Simulation summary

LDA run on spinel CdAl2S4 (Fd-3m) (remark: doubtful: it includes the strain energy of another functional's geometry) finished: formation energy = -1.13 eV/atom
GFN1-xTB (tight binding) run on YIn2Ga9N12 (P1) finished: highest zone-centre vibration of the computed cell = 544.2 cm⁻¹, energy of mixing from InGa3N4 and YGa3N4 in the Pm structure = -53.54 meV/atom
revPBE run on AsGaInN (#156), (112̄0) facet, 7.4 Å film (remark: doubtful: it includes the strain energy of another functional's geometry) finished: surface energy = -0.15 J/m2
GFN1-xTB (tight binding) run on TiS₃ (titanium trisulfide) (#11) (remark: doubtful) finished: bulk modulus = 59 GPa
PBEsol run on C₂GaV (#8) finished: lattice constant a = 25.95 Å, lattice constant b = 3.278 Å, lattice constant c = 5.571 Å, β of the conventional cell = 93.69 °
PBE run on KLaO₆Ti₂ (#121), (100) facet, 8.3 Å film finished: mean distance to the nearest neighbour = 2.015 Å, distance between the film's outermost nuclei = 7.611 Å, shortest distance between two atoms = 1.779 Å
r2SCAN+rVV10 run on ordered Si₀.₅Sn₀.₂₅Ge₀.₂₅ (#157) finished: volume = 23.9 Å³/atom
LDA run on IrRuSe₄ (#14) (remark: doubtful: it includes the strain energy of another functional's geometry) finished: formation energy = -0.41 eV/atom
PBE run on Ga2Al2N2AsP (P2), Si substituting for P, 1 in 4 finished: density of states within about 0.4 eV of the Fermi level = 0.178 states/eV per atom
r²SCAN run on half-Heusler HfCoBi (F-43m) finished: computed widest gap near the Fermi level = 1.111 eV, computed gap between filled and empty levels = 1.111 eV
r²SCAN run on NiSe2 (Pa-3), S substituting for Se, 1 in 16 (remark: doubtful: it includes the strain energy of another functional's geometry) finished: substitution energy = 0.05 eV
PBE run on Al2Cu, (110) film, about 12 Å thick finished: density of states within about 0.2 eV of the Fermi level = 0.344 states/eV per atom
PBEsol run on rutile (titanium dioxide), In atom occupying a Ti lattice site (InTi), 12.5% In finished: lattice constant a = 4.637 Å, lattice constant c = 2.987 Å, mean distance from the doped site to its 6 nearest neighbours = 2.127 Å, change in volume per atom = 3.421 %
PBEsol run on ordered AlSb₀.₂₅P₀.₇₅ (#215), Sn atom occupying a Sb lattice site (SnSb), 1 in 4 finished: substitution energy = 1.58 eV
PET-OMat-S+D3(BJ) (machine-learned potential) run on BrPZn₂ (#160) finished: elastic constant C44 = 5.15 GPa
SevenNet-l3i5+D3(BJ) (machine-learned potential) run on ordered In₀.₂₅Al₀.₇₅As₀.₇₅Sb₀.₂₅ (#8) finished: bulk modulus = 62 GPa
PET-OMat-S (machine-learned potential) run on ordered Sr₀.₇₅Ca₀.₂₅Si₂ (#155), neutral Si vacancy (VSi) (site 1 of 2), 24-atom cell, from the pure elements finished: formation energy = 0.83 eV
HSE06+D3(BJ) run on InBP2, (11-20) film, about 7 Å thick (on the ordered crystal's own axes), with Sb for the outermost P finished: computed band gap = 0.99 eV
PET-MAD-S 1.6 (machine-learned potential) run on CHfNZr (#156) finished: formation energy = -1.43 eV/atom
LDA run on In4Se3S (Pm-3m) finished: density of states within about 0.4 eV of the Fermi level = 0.445 states/eV per atom
r²SCAN run on perovskite NaSbO3 (Pnma) finished: lattice constant a = 5.462 Å, lattice constant b = 7.672 Å, lattice constant c = 5.383 Å, density = 5.675 g/cm³, mean distance to the nearest neighbour = 2.041 Å, shortest distance between two atoms = 1.978 Å [experimental value: a = 5.438, b = 7.662, c = 5.382 Å (diffraction, on the paper's own axes); NaSbO3 (brizziite, R-3): density = 4.82 g/cm³ (specific gravity)]
PET-OMat-S (machine-learned potential) run on ordered Si₁.₅Ge₀.₅C (#119), (100) facet, 4.9 Å film finished: surface energy = 1.40 J/m2
r²SCAN run on GeNiPd (#31), (100) facet, 5.9 Å film finished: computed band gap = 0.00 eV
LDA run on Mo₂Si₆W (#21), neutral Mo vacancy (VMo), 36-atom cell, from the pure elements (remark: doubtful: it includes the strain energy of another functional's geometry) finished: formation energy = 3.10 eV